Computed values

A (100)-oriented surface of silver tin selenide AgSn<sub>4</sub>Se<sub>5</sub> (I4/m) (t<sub>film</sub> = 9.2 Å) was studied in HSE06, where its calculated band gap E<sub>g</sub> equals 0.00 eV.
Within GLLB-SC, Cd<sub>2</sub>STe<sub>5</sub>Zn<sub>4</sub> (Cm) is found to have a calculated band gap E<sub>g</sub> of 1.45 eV.
Within r²SCAN+D3(BJ)-ATM, a (110)-oriented surface of CsCl-type CaPd (t<sub>film</sub> = 14.7 Å) is found to have a calculated band gap E<sub>g</sub> of 0.00 eV.
Within PBEsol, CsH (caesium hydride) (P6<sub>3</sub>/mmc) is found to have a calculated band gap E<sub>g</sub> of 1.88 eV. In experiments on CsH (Fm-3m), the band gap is 4.4 eV (at zero pressure).
Within r2SCAN, a (11-20)-oriented surface of ordered Hf<sub>0.5</sub>Ti<sub>0.5</sub>NiSi (R3m) (t<sub>film</sub> = 6.0 Å) is found to have a calculated band gap E<sub>g</sub> of 0.00 eV.
The (110) surface of Pd2NiAu (P4/mmm) (7.9 Å film) was studied in GAM, where its calculated band gap E<sub>g</sub> equals 0.00 eV.
Within HSE06, ordered Ca<sub>0.5</sub>Sr<sub>0.5</sub>Cd (R3m) is found to have a calculated band gap E<sub>g</sub> of 0.00 eV.
Within HSE06, a (100)-oriented surface of Ca-Mg-La compound CaMg<sub>5</sub>La<sub>2</sub> (I4/mmm) (t<sub>film</sub> = 12.4 Å) is found to have a calculated band gap E<sub>g</sub> of 0.00 eV.
Within LDA, Pb4SnSe4Te (Cm) is found to have a calculated band gap E<sub>g</sub> of 0.16 eV. In experiments on Pb4SnSe4Te (alloy, Fm-3m), the band gap is 0.14 eV (300 K, handbook value).
A (001)-oriented surface of W-Mo compound W<sub>2</sub>Mo (Cmcm) (t<sub>film</sub> = 4.5 Å) was studied in LDA, where its calculated band gap E<sub>g</sub> equals 0.00 eV.
Within AM05, ordered Cu<sub>2</sub>Sn<sub>0.5</sub>Si<sub>0.5</sub>SeTe<sub>2</sub> (Cm) is found to have a calculated band gap E<sub>g</sub> of 0.00 eV.
Within PBEsol, the Ba-Ir-In compound BaIrIn<sub>2</sub> (Cmcm) is found to have a calculated band gap E<sub>g</sub> of 0.00 eV.
The (010) surface of SnGe3Se3Te (Cm) (4.1 Å film) was studied in r2SCAN, where its calculated band gap E<sub>g</sub> equals 1.14 eV.
The (100) surface of Ca2Pd6Sb (C2/m) (19.0 Å film) was studied in HSE06, where its calculated band gap E<sub>g</sub> equals 0.00 eV.
Within r2SCAN, a (110)-oriented surface of strontium platinum arsenide SrPtAs (I4<sub>1</sub>md) (t<sub>film</sub> = 13.6 Å) is found to have a calculated band gap E<sub>g</sub> of 0.00 eV. In experiments on bulk SrPtAs (P63/mmc), the band gap is 0 eV (a metal, no gap).
Within r2SCAN, a (100)-oriented surface of Mg-Au-Zn compound MgAuZn<sub>2</sub> (I-4m2) (t<sub>film</sub> = 6.1 Å) is found to have a calculated band gap E<sub>g</sub> of 0.00 eV.